Calculated properties

clausthalite (lead selenide) by BEEF-vdW → calculated widest gap near the Fermi level 0.487 eV, calculated gap between filled and empty levels 0.487 eV; vs expt.: band gap 0.27 eV (powder, diffuse reflectance)
ordered Ag₃In₀.₂₅Al₀.₇₅ (P4/mmm, #123) by DFT-r2SCAN → lattice constant a 4.067 Å, lattice constant c 16.53 Å
Sr₄PSe₂ (P2₁/m, #11), Sb_P, 1 out of 4 by BLYP → density of states within about 0.4 eV of the Fermi level 0.413 states/eV per atom
Au2CuAgGe8P8 (P2) by BEEF-vdW (remark: doubtful: it includes the strain energy of another functional's geometry) → energy of mixing from AuAgGe4P4 and AuCuGe4P4 in the P2/c structure 0.496 meV/atom
SrNi₂Al₉ (P6/mmm, #191), Vac_Al⁰ (2-fold site), periodic cell with 24 atoms by DFT-HSE06 → density of states within about 0.4 eV of the Fermi level 0.208 states/eV per atom
TaCu₃Zn₂ (P4/mmm, #123), Hᵢ⁰, pure-element reservoirs, 24-atom supercell by MACE-MPA-0 (machine-learned potential) → formation energy -0.09 eV
MgY₃Pd₂CuAl₂ (Amm2, #38), (010) surface plane, 18.5 Å thick film by rMS-RPBEl → work function 2.74 eV
SrBi2ZrO6 (R3), Ge substituting for Bi (site 2 of 2), 1 in 8 by DFT-r2SCAN → substitution energy 0.39 eV
Cs₂LiBiCl₆ (Fm3̄m, #225), As_Bi, 1 out of 4 by DFT-r2SCAN → lattice constant a 10.54 Å, mean distance from the doped site to its 6 nearest neighbours 2.522 Å, change in volume per atom -1.286 %
Sc₃InS (Pm3̄m, #221), In_S⁰, pure-element reservoirs, 40-atom supercell by DFT-r2SCAN (remark: doubtful) → formation energy 6.88 eV
4H-gallium selenide, Pb_Ga (site 2 of 4), 1 out of 24 by DD-RSH-CAM → calculated gap between filled and empty levels 0.373 eV, largest spin moment on one atom 0.126 μB
NaAlH4 (I41/a), (101) surface, 4.5 Å film by PET-OMAD-S (machine-learned potential) → surface energy 0.21 J/m2
Cu₃SbSe₄ (P4̄3m, #215) by DFT-r2SCAN → lattice constant a 5.659 Å
Fr₂Na₃I₅ (C2/m, #12), (010) surface plane, 7.4 Å thick film by DFT-HSE06 (remark: doubtful: it includes the strain energy of another functional's geometry) → surface energy 0.16 J/m2
La3Pt2NiZnSn2 (Amm2), (110) surface, 7.8 Å film by DFT-HSE06 (remark: doubtful: the average over energy may be far from the value at the Fermi level itself, and can even change the other way) → density of states within about 0.2 eV of the Fermi level 0.365 states/eV per atom
Cs₃ClBr₂ (P3̄m1, #164), (101̄0) surface plane, 13.0 Å thick film by DFT-HSE06 → electron affinity 1.52 eV